Calculated properties

VSe2, sheet by WC → work function φ 5.16 eV
Al₂ClN [Pmn2₁, #31] by LDA → conduction-band effective mass 0.27 m_0
HfTi4Al2N7 [R3m] by MACE-MPA-0 (machine-learned potential) → elastic stiffness coefficient c44 138.8 GPa
nickel oxide (NiO), sheet by PBE → DOS within ~0.4 eV of E_F 0.860 states/eV per atom, spin polarisation in the vicinity of the Fermi level -45.36 %, max. atomic spin moment m_s 0.900 Bohr magnetons
Sr2ZrTiO6 [P4/mcc], +1% biaxial strain in the (001) plane by PBEsol (remark: doubtful) → conduction-band effective mass 0.77 m_0
antimony telluride (Sb₂Te₃) [Pnma, #62], -1.2% [001] uniaxial strain by PBE+D3(BJ) → strain energy per atom 0.562 meV per atom, uniaxial tensile stress (negative in compression) -0.471 GPa
Mo₃ReS₈ [P6̄m2, #187], (0001)-plane biaxial strain: +0.8% by PBE+D3(BJ) → length of lattice vector a 3.171 Å, unit cell dimension c 23.91 Å, ρ 5.826 g/cm^3, mean nearest-neighbour distance 2.402 Å, min. S–1NN distance 2.394 Å, maximum distance from S to its first-shell neighbors 2.405 Å
Hf₂N₂Se [P3̄m1, #164], at the lattice parameters of Hf₂N₂S by r²SCAN → conduction-band effective mass 0.43 m_0
cesium tellurium chloride (Cs₂TeCl₆) [Fm3̄m, #225] by GW (G₀W₀@PBE) → calculated electronic band gap 3.86 eV [experimental value: optical gap = 2.51 eV (powder, optical absorption edge)]
copper indium diselenide (CuInSe₂) [P4̄m2, #115] by PET-OMAD-S (machine-learned potential) → volume per atom 24.1 A^3/atom [experimental value: CuInSe2 (I-42d): volume = 24.26 Å³/atom (diffraction)]
CaCdGeSe₃ [P6̄, #174] by LDA → DOS within ~0.2 eV of E_F 0.440 states/eV per atom
molybdenum disulfide (MoS₂), sheet by PBE → work function φ 5.78 eV
Ge₂N₂O [Cmc2₁, #36] by GW (G₀W₀@PBE) → calculated minimum vertical band gap 4.782 eV
MnO₅Zr₂ [Cmcm, #63] by r²SCAN → max. atomic spin moment m_s 4.540 Bohr magnetons
ordered GeS₀.₅Se₀.₅ [Pm, #6], (001)-plane biaxial strain: +1% by LDA → calculated minimum vertical band gap 1.016 eV [experimental value: unstrained GeS0.5Se0.5 (alloy, Pnma): smallest direct gap = 1.38 eV (polarised absorption and photoreflectance)]
AlCd₆SnZr₁₀ [P3̄1m, #162] by vdW-DF-cx → formation energy -0.14 eV/atom
Pt2Ni2GeSi3 [Pm], +0.8% biaxial strain in the (100) plane by PBE → volume per atom 14.3 A^3/atom
Mo₂S₅Se₃W₂, sheet, uniaxially strained in-plane by +3.6%, normal to a shortest lattice vector by PBEsol (remark: doubtful) → valence band maximum below the vacuum level 5.35 eV
sillimanite (Al₂O₅Si), (100)-plane biaxial strain: -0.8% by PBEsol → calculated electronic band gap 5.06 eV [experimental value: unstrained Al2O5Si (Pnma): band gap = 9.1 eV (single crystal, XPS valence edge plus core-level electron energy loss onset)]
IrMn₆N₂Ni [P4/mmm, #123], pressurized to 2.5 GPa by PBE → calculated electronic band gap 0.00 eV
Al₂B₂MnV [Amm2, #38] by PBE (remark: doubtful: it includes the strain energy of another functional's geometry) → formation energy -0.43 eV/atom
HfS₃SeSn [P3m1, #156], +2.4% [11̄00] uniaxial strain, lateral dimensions fixed by r2SCAN+rVV10 → hole effective mass (harmonic mean over directions) 0.348 m_0
CdHgZnS3 [P3m1], -2% biaxial strain in the (0001) plane by Stillinger-Weber (force field) → lowest zone-centre optic mode frequency (negative when imaginary) 54.41 cm⁻¹
AgCl₂Cu [P3m1, #156], (0001)-plane biaxial strain: +1.2% by AM05 (remark: without LO-TO splitting) → highest optical phonon frequency at Γ 242 cm⁻¹